At the PET-OMAD-S (machine-learned potential) level, cubic Ti (space group #229) (under 6 GPa) shows a mean atomic volume of 16 Å³/atom. In the lab, Ti (Im-3m) at ambient pressure shows a volume of 17.68 Å³/atom (298 K, diffraction). According to MACE-MPA-0 (machine-learned potential), monoclinic Ge<sub>2</sub>Si<sub>5</sub>C<sub>5</sub> (space group #8) (under 1.5 GPa) (remark: doubtful: it relaxed to a cell whose proportions differ from the given one's by over 8%) has a mean atomic volume of 13 Å³/atom. At the PET-OMat-S+D3(BJ) (machine-learned potential) level, InGaTe2 (space group P-6m2) shows a mean atomic volume of 32 Å³/atom. At the r2SCAN level, hcp Rh (space group P63/mmc) shows a mean atomic volume of 14 Å³/atom. In experiments on Rh (Fm-3m), the volume is 13.75 Å³/atom (diffraction). According to PET-OMAD-S (machine-learned potential), Mg2PtCd (space group P63/mmc) has a mean atomic volume of 19 Å³/atom. At the rev-vdW-DF2 level, hexagonal MoW<sub>3</sub>Se<sub>8</sub> (space group #187) (-0.75% uniaxial deformation along [1-100]) shows a mean atomic volume of 20 Å³/atom. At the PET-OMAD-S (machine-learned potential) level, Ge2SSe (space group R-3m) shows a mean atomic volume of 20 Å³/atom. According to CHGNet 0.3.0 (machine-learned potential), tetragonal InCuGeS<sub>4</sub> (space group #82) has a mean atomic volume of 23 Å³/atom. According to PBE, tetragonal SnMnAg<sub>2</sub>S<sub>4</sub> (space group #121) has a mean atomic volume of 24 Å³/atom. According to PBEsol, SrMgS2 (space group P4/mmm) has a mean atomic volume of 23 Å³/atom. According to rigid-ion Morse (force field), rhombohedral Ti<sub>2</sub>SrBaO<sub>6</sub> (space group #160) (remark: doubtful) has a mean atomic volume of 12 Å³/atom. At the r2SCAN level, orthorhombic TiSiO<sub>4</sub> (space group #65) (under biaxial strain of +1% in the (001) plane) shows a mean atomic volume of 9 Å³/atom. At the r2SCAN level, tetragonal VZrC<sub>2</sub> (space group #123) (under biaxial strain of +3% in the (001) plane) shows a mean atomic volume of 12 Å³/atom. According to rev-vdW-DF2, orthorhombic MoZrSiGe (space group #47) (under 6 GPa) has a mean atomic volume of 16 Å³/atom. According to PET-MAD-S 1.6 (machine-learned potential), trigonal Ge<sub>2</sub>Si (space group #156) (-1.5% uniaxial deformation along [11-20]) has a mean atomic volume of 22 Å³/atom. At the PBEsol level, cubic Al<sub>4</sub>PN<sub>3</sub> (space group #215) shows a mean atomic volume of 13 Å³/atom. According to PBEsol, tetragonal Ag<sub>2</sub>Ta (space group #139) (under 9 GPa) has a mean atomic volume of 16 Å³/atom. At the PBE level, monoclinic Al<sub>3</sub>GaZn<sub>6</sub>O<sub>12</sub> (space group #8) (-1% uniaxial deformation along [001]) shows a mean atomic volume of 11 Å³/atom. At the PBEsol level, ABW-type AlCsSiO<sub>4</sub> shows a mean atomic volume of 16 Å³/atom. When AlCsSiO4 (Pna21) is measured, the volume is 16.22 Å³/atom (diffraction). At the PET-OMat-S (machine-learned potential) level, hexagonal AuAgSr<sub>2</sub>As<sub>2</sub> (space group #187) shows a mean atomic volume of 26 Å³/atom. At the PBE level, monoclinic FeNaO<sub>2</sub> (space group #12) shows a mean atomic volume of 11 Å³/atom. Measurements on FeNaO2 (Pna21) find a volume of 13.60 Å³/atom (diffraction). According to LDA, orthorhombic In<sub>2</sub>GaY<sub>2</sub>As (space group #38) has a mean atomic volume of 22 Å³/atom. At the PET-OMat-S (machine-learned potential) level, In4Al2P3Sb3 (space group Cm) (+1.2% uniaxial strain along [100]) shows a mean atomic volume of 29 Å³/atom. According to r2SCAN, hexagonal SnPt has a mean atomic volume of 20 Å³/atom. In experiments on it, the volume is 19.91 Å³/atom (diffraction). According to MACE-MPA-0 (machine-learned potential), cubic W<sub>3</sub>Ta (space group #223) has a mean atomic volume of 17 Å³/atom. At the MEAM (force field) level, orthorhombic NiFe<sub>2</sub>Cr<sub>2</sub> (space group #42) shows a mean atomic volume of 12 Å³/atom. According to SevenNet-l3i5+D3(BJ) (machine-learned potential), Ge3SnO8 (space group C2/m) has a mean atomic volume of 10 Å³/atom. According to MACE-MPA-0+D3(BJ) (machine-learned potential), HfPtS4 (space group P2/m) (+1% uniaxial strain along [100]) has a mean atomic volume of 20 Å³/atom. At the r2SCAN level, tetragonal Pb<sub>2</sub>Pd (space group #140) (under biaxial strain of +3% in the (001) plane) shows a mean atomic volume of 24 Å³/atom. Experiment gives unstrained Pb2Pd (I4/mcm) a volume of 22.95 Å³/atom (diffraction). According to PBE, monoclinic CuLaS<sub>2</sub> (space group #14) (-2% uniaxial deformation along [010]) has a mean atomic volume of 21 Å³/atom. Experimentally, unstrained CuLaS2 (P21/c) has a volume of 20.70 Å³/atom (diffraction). At the LDA level, tetragonal Zr<sub>3</sub>HfSe<sub>8</sub> (space group #115) (under 1 GPa) shows a mean atomic volume of 22 Å³/atom. At the r2SCAN level, PtSi3P2 (space group P1) shows a mean atomic volume of 17 Å³/atom.